DFT results

## ZnSc<sub>2</sub>Se<sub>4</sub> (space group Fd-3m)
HSE06+D3 results
calculated least direct gap: 0.93 eV
density: 4.89 g/cm³
energy above competing phases: 12 meV/atom
expt.: band gap 1.35 eV (powder, diffuse reflectance)

## Rb2NaMoF6 (space group Fm-3m)
HSE06 results
calculated least direct gap: 4.59 eV

## orthorhombic CsPbBr3 (space group Pnma)
r2SCAN+rVV10 results
calculated least direct gap: 3.34 eV

## CsAuBrCl2 (space group I4/mmm)
HSE06 results
calculated least direct gap: 1.14 eV

## Sr<sub>3</sub>MnBi<sub>2</sub>O (space group P4/nmm)
r2SCAN results
calculated least direct gap: 0.85 eV

## K2Cu2TiSe4 (space group P42/mcm)
HSE06 results
calculated least direct gap: 2.31 eV

## AlOF (aluminum oxyfluoride) (space group P-3)
HSE06+D3 results
calculated least direct gap: 8.63 eV
density: 3.56 g/cm³
energy above competing phases: 78 meV/atom

## Zn(OH)<sub>2</sub>·3H<sub>2</sub>O (space group Cc)
r2SCAN+rVV10 results
calculated least direct gap: 3.62 eV

## Pb(PF<sub>6</sub>)F (space group P-1)
LDA results
calculated least direct gap: 5.62 eV

## Sb<sub>3</sub>S<sub>2</sub>Cl<sub>5</sub> (space group I-43m)
HSE06 results
calculated least direct gap: 2.94 eV

## sulvanite Cu<sub>3</sub>NbTe<sub>4</sub> (space group P-43m)
r2SCAN+rVV10 results
calculated least direct gap: 1.55 eV

## K3CuS2 (space group Ibam)
HSEsol results
calculated least direct gap: 3.03 eV
density: 2.26 g/cm³
energy above competing phases: 78 meV/atom

## MgB2O3F(OH) (space group P21/c)
HSE06+D3 results
calculated least direct gap: 7.79 eV
density: 3.19 g/cm³
energy above competing phases: 59 meV/atom

## BaCaTiO<sub>4</sub> (space group P2<sub>1</sub>/m)
PBE results
calculated least direct gap: 4.19 eV

## tetragonal lutetium pyrogermanate
r2SCAN results
calculated least direct gap: 4.41 eV

## KRhSe<sub>2</sub> (space group R-3m)
r2SCAN+rVV10 results
calculated least direct gap: 1.23 eV

## BaNi<sub>2</sub>V<sub>2</sub>O<sub>8</sub> (barium nickel vanadate) (space group R-3)
r2SCAN+rVV10 results
calculated least direct gap: 2.28 eV

## spinel manganese chromite
r2SCAN+rVV10 results
calculated least direct gap: 2.01 eV
expt.: band gap 2.5 eV (single crystal, 10 K, optical conductivity onset from reflectivity)

## PdCl2 (space group Immm)
HSE06 results
calculated least direct gap: 2.53 eV

## LiIO<sub>4</sub> (lithium periodate) (space group P2/c)
r2SCAN results
calculated least direct gap: 2.13 eV

## Li2SnSe3 (space group Cc)
HSE06 results
calculated least direct gap: 2.20 eV

## CsH (cesium hydride) (space group I4<sub>1</sub>/amd)
HSE06 results
calculated least direct gap: 3.04 eV
expt.: CsH (Fm-3m): band gap 4.4 eV (at zero pressure)

## K4SrU3O12 (space group Im-3m)
HSE06 results
calculated least direct gap: 4.00 eV

## LaAlN<sub>2</sub> (space group P2<sub>1</sub>/c)
HSE06 results
calculated least direct gap: 3.72 eV